Calculated properties

formula	space group	expt.	functional	enthalpy of formation [eV per atom]
Ga₄ZrTm	C2/m	-	r²SCAN	-0.7
BaSiN₂	Cmce	-	r2SCAN+rVV10	-1.4
Ir₂PrB₂	Fddd	-	r²SCAN	-0.8
Bi₃LiO₈	P2₁/c	-	r²SCAN	-1.0
Mo₃B₄	Immm	-	r²SCAN	-0.4
SnB₄O₇	P2/c	-	r²SCAN	-2.3
NaTi₂As₃O₁₂	R3̄c	-	r²SCAN	-2.1
Ta₂Sn₂ZrGaLiO₁₃	C222₁	-	HSE	-2.4
Mo₁₂Zr₅PdO₄₈	P3̄	-	r2SCAN+rVV10	-2.4
Zn₂K₃As₂	R3̄m	-	rev-vdW-DF2	-0.4
AlAgCu	P4/nmm	-	r²SCAN	-0.1
Mg₉Sr₁₀Si₁₀	P4̄	-	r²SCAN	-0.4
Ni₄YCa	F4̄3m	-	r²SCAN	-0.2
C15 Fe₂Ti	-	Fe2Ti (P63/mmc): formation enthalpy -81.6 kJ/mol, or -0.2819 eV/atom (298 K, solution calorimetry in liquid Al)	r²SCAN	-0.2
Fe₇Zr₄Si	R3̄m	-	r²SCAN	-0.3
CdS	P6₃/mmc	CdS (hexagonal, P63mc): formation enthalpy -161.9 kJ/mol, or -0.839 eV/atom	r2SCAN+rVV10	-0.7